We ran LDA on O (space group I4/mmm) (at 6 gigapascals) and found that its V/N is 8.6 Å^3/atom.
When Y3ScPt4Ag4 (space group Cm) (+1.2% strain applied along the [100] axis) is calculated with r2SCAN, the V/N is 19.9 Å^3/atom.
We ran PBEsol on NiAuCu3In (space group P-6m2) and found that its V/N is 13.7 Å^3/atom.
When MnCo2Ge (space group Fm-3m) ((111)-plane biaxial strain: -2%) is calculated with r2SCAN, the V/N is 11.2 Å^3/atom.
We ran r2SCAN-L on Sc6In2N (space group Fm-3m) and found that its V/N is 20.2 Å^3/atom.
We ran r2SCAN on Ag2CdCu3Ga2S8 (space group P1) (at 8 GPa) and found that its V/N is 18.5 Å^3/atom.
We ran PBEsol on YLuN2 (space group P-3m1) (at 4 GPa) and found that its V/N is 13.3 Å^3/atom.
We ran r2SCAN on ordered CdSe0.5S0.5 (space group Pmc21) and found that its V/N is 27.2 Å^3/atom.
When Sc3GaAl3N7 (space group R3m) is calculated with r2SCAN, the V/N is 9.8 Å^3/atom.
We ran r2SCAN on CaF2 (space group P63/mmc) and found that its V/N is 12.0 Å^3/atom. As measured, CaF2 (Fm-3m) has a volume of 13.59 Å³/atom (298 K, diffraction).
When TiMnCo4 (space group F-43m) (-1.5% biaxial strain in the (001) plane) is calculated with MACE-MPA-0 (machine-learned potential), the V/N is 12.1 Å^3/atom.
When Sb2Te3 (space group I41md) is calculated with PET-OMat-S (machine-learned potential), the V/N is 38.3 Å^3/atom. Experiment gives Sb2Te3 (R-3m) a volume of 31.24 Å³/atom (diffraction).